DFT results

vdW-DF3-opt2 run on PClO₃ [P2₁, #4] finished: formation energy per atom = -1.40 eV/atom
r2SCAN run on K₄AlGe [P4/nmm, #129] finished: formation energy per atom = -0.11 eV/atom
PBEsol run on LiPd₃H₄ [Pm3̄m, #221] finished: formation energy per atom = -0.31 eV/atom
r²SCAN+rVV10 run on Mn₂SnAs₂ [P3̄m1, #164] finished: formation energy per atom = -0.23 eV/atom
r2SCAN run on CaMg₂Cd [Cmcm, #63] finished: formation energy per atom = -0.19 eV/atom
r2SCAN run on BaPt2B2 [I4/mmm] finished: formation energy per atom = -0.43 eV/atom
r2SCAN run on BaBe₂(PO₄)₂ [C2/c, #15] finished: formation energy per atom = -2.87 eV/atom
r2SCAN run on GeF2 [C2221], no spin finished: formation energy per atom = -2.17 eV/atom [measured: GeF2 (P212121): formation enthalpy -157.3 kcal/mol (single crystal, 298 K, fluorine bomb calorimetry)]
PBEsol run on Bi₂Pt₂O₇ pyrochlore finished: formation energy per atom = -0.96 eV/atom
r²SCAN+rVV10 run on Pr₃HfSb₅ [P6₃/mcm, #193] finished: formation energy per atom = -1.12 eV/atom
r2SCAN run on HgW₂AsS₃ [P6̄m2, #187] finished: formation energy per atom = -0.53 eV/atom
r2SCAN run on antiperovskite CoNi₃N finished: formation energy per atom = 0.08 eV/atom
r2SCAN run on Ni(OH)₂ [Cm, #8] finished: formation energy per atom = -1.10 eV/atom [measured: Ni(OH)2 (C6 type, P-3m1): formation enthalpy -128.6 kcal/mol (298 K)]
r2SCAN run on KCaPt₆B₂ [P6/mmm, #191] finished: formation energy per atom = -0.59 eV/atom
r2SCAN run on LuIrGe [Pnma, #62] finished: formation energy per atom = -1.01 eV/atom
r2SCAN run on TeO₂ [Pbcn, #60] finished: formation energy per atom = -1.06 eV/atom [measured: TeO2 (P41212): formation enthalpy -322.7 kJ/mol]
PBE run on BaPt2 [Fd-3m] finished: formation energy per atom = -0.77 eV/atom
r2SCAN run on NaSn₅ [Pmmm, #47] finished: formation energy per atom = 0.00 eV/atom
r2SCAN run on Zr₅Ge₃C [P6₃/mcm, #193] finished: formation energy per atom = -0.96 eV/atom
r²SCAN+rVV10 run on Li₂HgSe₂ [C2/m, #12] finished: formation energy per atom = -0.92 eV/atom
r2SCAN run on NaI₂F [P6̄m2, #187] finished: formation energy per atom = -1.26 eV/atom
r2SCAN run on Ca₂Ga₂As [R3̄m, #166] finished: formation energy per atom = -0.84 eV/atom
r2SCAN run on CrS [C2/c, #15] finished: formation energy per atom = -0.88 eV/atom [measured: formation enthalpy -155.6 kJ/mol (monoclinic, 298 K)]
r²SCAN+rVV10 run on CsRh(SeO₄)₂ [P3̄, #147] finished: formation energy per atom = -1.02 eV/atom